* trigonal Ge3Si2C in P3m1: DFT (PBEsol) formation enthalpy 0.40 eV atom⁻¹
* tetragonal AgAuEr in I4mm: DFT (r2SCAN) N(E) within ~0.2 eV of EF 1.603 states/eV per atom, average vF 1.396 10⁵ m/s, spin polarisation near the Fermi level -79.80 %, largest atomic spin magnetic moment 2.798 Bohr magnetons
* rhombohedral SnSb2Te4 in R-3m, at 1.5 GPa: HSEsol calculated minimum direct energy gap 0.279 eV
* Sn2TiSe6, two-dimensional crystal, +2% biaxial strain in its plane: DFT (PBEsol) E_vac − E_VBM 5.82 eV
* V2Pt6B in Fm-3m: SCAN N(E) within ~0.2 eV of EF 0.683 states/eV per atom, spin polarisation near the Fermi level 95.18 %, largest atomic spin magnetic moment 2.226 Bohr magnetons
* Cr5Ir in P4/mmm: PET-OMat-S (machine-learned potential) formation enthalpy 0.02 eV atom⁻¹
* monoclinic Si2H2Cl4 in P21/c, +1% uniaxial strain along [001]: r2SCAN+rVV10 maximum first-shell bond length around hydrogen 1.475 angstrom
* tetragonal Ni12MnFe3 in P4/mmm: HISS N(E) within ~0.4 eV of EF 0.123 states/eV per atom, spin polarisation near the Fermi level 33.33 %, largest atomic spin magnetic moment 4.064 Bohr magnetons
* monoclinic C14H10N4S4 in C2/m: DFT-LDA (remark: doubtful: it includes the strain energy of another functional's geometry) formation enthalpy 0.05 eV atom⁻¹
* monoclinic HgCd3S2Te2 in Pm: PBE0 calculated minimum direct energy gap 1.206 eV
* trigonal Al3B3Sb4As2 in P3m1, -1.6% biaxial strain in the (0001) plane: hybrid DFT (HSE06) calculated bandgap 0.00 eV
* triclinic C14H14B2N2O12Pt in P-1, at 6 GPa: HSE06+D3(BJ) calculated bandgap 2.49 eV
* HfTi5Sn4 in P4/m: DFT (r2SCAN) mean atomic volume 19.8 Å³ per atom
* monoclinic Ir2MnNd2 in C2/m: DFT (PBEsol) N(E) within ~0.4 eV of EF 2.770 states/eV per atom, spin polarisation near the Fermi level 75.40 %, largest atomic spin magnetic moment 3.147 Bohr magnetons
* CaCu2Te2 in P-3m1: SCAN directionally averaged hole effective mass (harmonic mean) 0.249 mₑ
* Nb2Mn3Pd in P63/mmc: DFT (r2SCAN) N(E) within ~0.4 eV of EF 0.884 states/eV per atom
* Sc3RhCo2 in I4/mmm, at 1.5 GPa: PBEsol+DMFT maximum PM-phase persistent d-shell moment 0.248 Bohr magnetons, highest instantaneous on-site magnetic moment of the d electrons 1.434 Bohr magnetons, QP mass enhancement 1.447
* Mg8Ag6AlIn in I4/mmm: DFT (PBEsol) formation enthalpy -0.19 eV atom⁻¹
* trigonal Ti3S3Se2Te in P3m1: HSE06+D3(BJ) (remark: doubtful: it includes the strain energy of another functional's geometry) formation enthalpy -1.33 eV atom⁻¹
* β-InSe in P63/mmc, +2% uniaxial strain along [0001]: optPBE-vdW (remark: without LO-TO splitting) highest optical phonon frequency at Γ 213 1/cm; vs measured: unstrained InSe (P63/mmc): highest zone-centre phonon 227 cm⁻¹ (micro-Raman at room temperature)
* AgCuHgGeSe4 in Aem2: DFT (PBEsol) N(E) within ~0.4 eV of EF 0.283 states/eV per atom, configurational energy (I-4 ordering taken as zero) 36.98 meV atom⁻¹
* Pb4SnS2Se3 in R-3m: DFT (r2SCAN) calculated bandgap 0.42 eV
* tetragonal Au2KP in I-42d: hybrid DFT (HSE06) (remark: doubtful) formation enthalpy -0.41 eV atom⁻¹
* Tl2Se5 in C2/m: DFT (r2SCAN) me* 0.18 mₑ
* tetragonal CuYC in P42/mmc: DFT (r2SCAN) calculated bandgap 0.00 eV
* Hf2TiSiO8 in P2/m: TPSS (remark: doubtful) me* 2.02 mₑ
* cubic MoLi2Se4 in Fd-3m: GW (G0W0 from HSE06) calculated minimum direct energy gap 1.434 eV
* stibnite (Sb2S3), +1.5% uniaxial strain along [001]: r2SCAN+D3(BJ) maximum first-shell bond length around antimony 2.828 angstrom, strain averaged over the two transverse directions -0.345 %
* cubic CuNiLa2 in Fm-3m: SevenNet-0 (machine-learned potential) (remark: without LO-TO splitting) highest optical phonon frequency at Γ 91 1/cm
* cubic PbS in Pm-3m, at 6 GPa: DFT-LDA (remark: doubtful) N(E) within ~0.2 eV of EF 0.431 states/eV per atom
* alpha-PbO2 in Pbcn, -0.8% uniaxial strain along [100]: MACE-MPA-0 (machine-learned potential) E_strained − E_unstrained 0.215 meV atom⁻¹, uniaxial tensile stress (negative in compression) -0.589 GPa
* rhombohedral NiPtSr2O6 in R-3: DFT (r2SCAN) formation enthalpy -1.74 eV atom⁻¹